First-principles data

DFT-PBEsol predicts that hexagonal NbRuGe in No. 187 (remark: without LO-TO splitting) has a maximum zone-center phonon frequency (no LO-TO splitting) of 274 cm-1.

DFT-PBEsol gives a neutral Ni monovacancy in cubic NbIrNi4 in No. 216 (24-atom supercell, referenced to the pure elements) a defect formation energy of 1.50 eV.

hybrid DFT (HSE06) gives Fe at the Pt position in 1T-platinum disulfide (on 1 of 9 sublattice sites) (remark: doubtful: the moment doesn't fit the electron count, so bands are partly filled on this k-mesh) a theoretical largest gap near EF of 0.711 eV, a theoretical HOMO-LUMO energy gap ΔEHL of 0.000 eV, a net μ_spin per cell of 1 μB and a largest single-site spin moment (m_max) of 1.197 μB. In experiments on undoped PtS2 (P-3m1), the band gap is 0.95 eV.

BLYP gives a neutral F interstitial in MgZnO2 in P2/m (32-atom cell) (remark: doubtful) a theoretical largest gap near EF of 0.611 eV. As measured, MgZnO2 (alloy, P63mc) has a band gap of 4.5 eV (film).

DFT-PBEsol gives a neutral native In interstitial in triclinic In3Ga3AlSb7 in No. 1 (28-atom supercell, referenced to the pure elements) (remark: doubtful: it includes the strain energy of another functional's geometry) a defect formation energy of 1.46 eV.

DFT (r2SCAN) gives tetragonal LaPt2Zn2 in No. 123 a lattice constant a of 4.158 Å and a c-axis length of 5.667 Å.

hybrid DFT (HSE06) gives rhombohedral Mn3Ga4 (10-11) in No. 166 (7.1 Å thin film) a D(E) averaged from about 0.2 eV below to about 0.2 eV above EF of 0.255 states/eV per atom, a DOS spin polarization near EF of -6.17 % and a largest single-site spin moment (m_max) of 4.188 μB.

rev-vdW-DF2 predicts that a sheet of Nb3TeI7 in P3m1 (1 layer) (remark: doubtful) has an E_vac − E_VBM of 4.83 eV.

r2SCAN+SOC predicts that rhombohedral Mg3Au2Ag2 (10-11) in No. 166 (11.7 Å thin film) has a D(E) averaged from about 0.2 eV below to about 0.2 eV above EF of 0.342 states/eV per atom.

r2SCAN+rVV10 gives a sheet of VP2S6 in R3 (1 layer) a cleaving energy of 0.28 J m⁻².

HSE06+D3 gives a free-standing 2D crystal of orthorhombic ZrSnS3Se in No. 31 (3L) (remark: doubtful) a conduction band minimum below the vacuum level of 5.97 eV.

HISS gives tetragonal ditantalum silicide in No. 140 a D(E) averaged from about 0.4 eV below to about 0.4 eV above EF of 0.400 states/eV per atom.

B3PW91 gives a neutral S monovacancy (site 2 of 5) in trigonal Cd5ZnS5Te in No. 156 (36-atom host supercell) a theoretical largest gap near EF of 1.215 eV and a theoretical HOMO-LUMO energy gap ΔEHL of 1.215 eV.

DFT-PBEsol gives rhombohedral IrRhCoNi in No. 160 an average volume per atom of 12.4 Å3/atom.

DFT (r2SCAN) predicts that tetragonal Cu4Zn5 (110) in No. 139 (11.2 Å thin film) has a mean NN distance of 2.536 Å, a z_max − z_min of the slab's atomic positions of 9.498 Å and a smallest interatomic separation of 2.501 Å.

PET-OMat-S (machine-learned potential) gives a neutral Si antisite on the Ru site (14-fold site) in hexagonal Ru5Si3 in No. 193 (32-atom supercell, Ru-rich conditions) a defect formation energy of 1.24 eV.

DFT-PBEsol predicts that KAlS2 in C2/c has a median ħω of optical transitions of 6.963 eV.

PET-OMat-S (machine-learned potential) gives S at the Se position (site 2 of 4) in trigonal TaPt3Se8 in No. 164 (on 1 of 24 sublattice sites) (remark: doubtful: it includes the strain energy of another functional's geometry) a ΔE_sub of 0.06 eV.

DFT (LDA) gives tetragonal PtZn3 (100) in No. 139 (9.3 Å thin film) a D(E) averaged from about 0.2 eV below to about 0.2 eV above EF of 0.277 states/eV per atom.

DFT (r2SCAN) gives triclinic Ru2Nb2C3 in No. 2 a D(E) averaged from about 0.4 eV below to about 0.4 eV above EF of 0.382 states/eV per atom.

DFT-PBEsol predicts that tetragonal NiIn4Ag in No. 123 has a theoretical band-gap energy of 0.00 eV.

PET-OMAD-S (machine-learned potential) predicts that tetragonal La2Au4CuGa3 in No. 115 has a bulk modulus B of 98 GPa.

DFT (r2SCAN) gives a neutral Li vacancy (site 2 of 2) in Rb2Li2ZrTe4 in C2 (36-atom cell, from the pure elements) a defect formation energy of 2.77 eV.

DFT (r2SCAN) predicts that a neutral native K interstitial in trigonal KTlAu2Te2 in No. 164 (24-atom host supercell) has a D(E) averaged from about 0.4 eV below to about 0.4 eV above EF of 0.160 states/eV per atom.

EAM (force field) predicts that orthorhombic Ti2Co3Al in No. 65 has a lowest Γ-point phonon frequency excluding acoustic modes (imaginary reported as negative) of -70.63 cm-1.

DFT (r2SCAN) predicts that orthorhombic Rb2AgNbS4 (100) in No. 70 (4.4 Å thin film) has a mean NN distance of 2.554 Å, a z_max − z_min of the slab's atomic positions of 4.289 Å and a smallest interatomic separation of 2.096 Å.

SOGGA predicts that monoclinic Sc6As5Se in No. 12 has a formation enthalpy of -1.47 eV per atom.

WC gives a neutral Mo monovacancy (next to 6 Se) in a sheet of NbMo2Se4Te2 (27-atom host supercell) an E_vac − EF of 5.10 eV.

PET-OMAD-S (machine-learned potential) gives trigonal Ir2Pt (0001) in No. 164 (20.0 Å thin film) an E_surf of 2.88 J m⁻².

hybrid DFT (HSE06) predicts that monoclinic Ag2Zn3Ga2 (100) in No. 12 (13.0 Å thin film) has a theoretical band-gap energy of 0.00 eV.

DFT-PBEsol gives hexagonal Mn2Fe5Co (11-20) in No. 187 (6.1 Å thin film) (remark: doubtful) a total magnetic moment per atom of 1.09 μB per atom.

DFT (r2SCAN) predicts that Ga at the Fe position in tetragonal MnFe2Co2Ni7 in No. 123 (on 1 of 8 sublattice sites) has a D(E) averaged from about 0.4 eV below to about 0.4 eV above EF of 0.624 states/eV per atom, a DOS spin polarization near EF of -52.03 %, a net μ_spin per cell of 67.83 μB and a largest single-site spin moment (m_max) of 3.625 μB.